Simulation summary

optB88-vdW gives BaGe2Sn3 (P6/mmm) an average volume per atom of 30.0 Å³ per atom.

LDA predicts that antifluorite Rh2As has an average volume per atom of 15.0 Å³ per atom.

r2SCAN gives AlGe (Cmc21) an average volume per atom of 21.6 Å³ per atom.

r²SCAN+rVV10 gives Pd3CoFe2 (P2/m) an average volume per atom of 13.4 Å³ per atom.

HISS gives SiC (P3m1) (+3% uniaxial strain along [11-20]) an average volume per atom of 10.3 Å³ per atom. Experimentally, unstrained SiC (51-layer polytype, R3m) has a volume of 10.34 Å³/atom (diffraction).

r2SCAN predicts that ZnAsTe (Pmn21) has an average volume per atom of 23.8 Å³ per atom.

r²SCAN+D4 gives In4BAs4Sb (R3m) an average volume per atom of 26.6 Å³ per atom.

LAK predicts that BeBa3N2O (P4/mmm) has an average volume per atom of 21.3 Å³ per atom.

LDA gives AlMo3 (Immm) an average volume per atom of 14.9 Å³ per atom.

Stillinger-Weber (force field) gives Zn3Se2Te (P3m1) an average volume per atom of 24.7 Å³ per atom.

PET-OMAD-S (machine-learned potential) predicts that Al2Zn2Sr (Fmmm) has an average volume per atom of 19.9 Å³ per atom.

PBEsol predicts that Sn8AuAg (C222) (-2% isotropic strain within the (100) plane) has an average volume per atom of 24.5 Å³ per atom.

PET-OMAD-S (machine-learned potential) gives Ga2AlNP2 (I-4m2) (-2.4% biaxial strain in the (001) plane) an average volume per atom of 16.5 Å³ per atom.

vdW-DF2 gives Nb3S2 (I4/mmm) an average volume per atom of 19.7 Å³ per atom.

r2SCAN gives W2HfTa3 (P4/mmm) an average volume per atom of 17.9 Å³ per atom.

rev-vdW-DF2 predicts that ordered MoSe0.25Te1.75 (Cm) has an average volume per atom of 25.8 Å³ per atom.

HISS predicts that Tl2SCl6 (Immm) has an average volume per atom of 26.5 Å³ per atom.

r2SCAN predicts that InAl2N3 (I-4m2) (-1.5% uniaxial strain along [110]) has an average volume per atom of 11.9 Å³ per atom.

MACE-MPA-0 (machine-learned potential) gives PbCO2Cl (C2/m) (-2% isotropic strain within the (010) plane) an average volume per atom of 17.2 Å³ per atom.

r2SCAN gives VFeO3 (R3c) an average volume per atom of 10.0 Å³ per atom.

PET-OMat-S (machine-learned potential) gives IrGe2 (Pnnm) an average volume per atom of 17.6 Å³ per atom.

BLYP predicts that Pt2Nb (Immm) has an average volume per atom of 17.1 Å³ per atom. Experiment gives it a volume of 15.60 Å³/atom (diffraction).

PET-MAD-S 1.6 (machine-learned potential) predicts that Zn2CaP2 (P-3m1) has an average volume per atom of 19.0 Å³ per atom. Experiment gives it a volume of 19.31 Å³/atom (diffraction).

MS1 gives BeMgGe2P4 (I-4) an average volume per atom of 19.7 Å³ per atom.

HSE06 predicts that LiC2O2 (C2/m) (+1% biaxial strain in the (010) plane) has an average volume per atom of 11.4 Å³ per atom.

LDA predicts that Zn2Mg2S3Te (R3m) has an average volume per atom of 22.4 Å³ per atom.

PET-OMAD-S (machine-learned potential) predicts that Ga4As2BiP (I-4) has an average volume per atom of 23.9 Å³ per atom.

r2SCAN gives MoTiSi2 (Immm) an average volume per atom of 14.3 Å³ per atom.

r²SCAN+SOC gives Ga2InAlN2As2 (Pm) (+3% isotropic strain within the (001) plane) an average volume per atom of 18.0 Å³ per atom.

r2SCAN predicts that GaB2N2P (I-4m2) (+1.2% isotropic strain within the (001) plane) has an average volume per atom of 9.8 Å³ per atom.

r²SCAN+rVV10 gives Co2SbAsSe2 (P21) an average volume per atom of 16.7 Å³ per atom.

PET-OMat-S (machine-learned potential) predicts that Zn2MnBa2As2O2 (I4/mmm) (+1% isotropic strain within the (001) plane) has an average volume per atom of 20.4 Å³ per atom.